* Ti5Ru3 in P4/mmm: r²SCAN unit-cell edge length a 3.071 angstrom, lattice parameter c 12.67 angstrom, mass per unit volume 7.536 g/cm3, average distance from each atom to its closest neighbor 2.643 angstrom
* ZnCuHfSc in P4mm: GGA-PBEsol electronic DOS in a window of about ±0.2 eV centered on the Fermi energy 1.103 states/eV per atom, Hill shear modulus 37.48 GPa, Young's modulus (Voigt–Reuss–Hill average) 100.7 GPa, second-order elastic constant C$_{11}$ 132.6 GPa, second-order elastic constant C$_{12}$ 87.79 GPa, second-order elastic constant C$_{13}$ 97.10 GPa
* SnLiIn in F$\bar{4}$3m: r²SCAN+rVV10 electronic DOS in a window of about ±0.2 eV centered on the Fermi energy 0.408 states/eV per atom, Fermi-surface average of v$_F$ 11.52 10⁵ m/s
* CuRuY in Imma: HISS lowest optical phonon frequency at Γ (imaginary shown as negative) 111.9 cm⁻¹
* rhombohedral V$_2$O$_3$, -3.6% biaxial strain in the (10-10) plane, other dimensions held: OFR2 total magnetic moment per atom 0.54 μB per atom
* chalcopyrite ZnGeAs$_2$ in I$\bar{4}$2d: GGA-PBEsol (remark: without LO-TO splitting) highest-frequency Γ mode without LO–TO splitting 270 cm⁻¹ [experiment: highest zone-centre phonon 276 cm⁻¹ (room-temperature micro-Raman)]
* MoZrN$_2$ in P$\bar{6}$: GGA-PBEsol lowest optical phonon frequency at Γ (imaginary shown as negative) 181.1 cm⁻¹
* Sn$_3$AuBa in I4mm: r²SCAN+rVV10 theoretical electronic band gap 0.00 eV
* ZrGe2 in Fddd: r²SCAN electronic DOS in a window of about ±0.2 eV centered on the Fermi energy 0.313 states/eV per atom
* PtMo in Pmma, -2.4% biaxial strain in the (010) plane: r²SCAN maximum first-shell Pt–neighbour separation r$_{max}$ 2.799 angstrom, out-of-plane strain normal to (010) 1.941 %
* Al$_2$Ga$_3$P$_3$Sb$_2$ in R3m: GGA-PBEsol θ$_D$ from elastic constants 344.2 K
* In5N2P2As in R3m: HSE atomic volume 21.8 Å^3/atom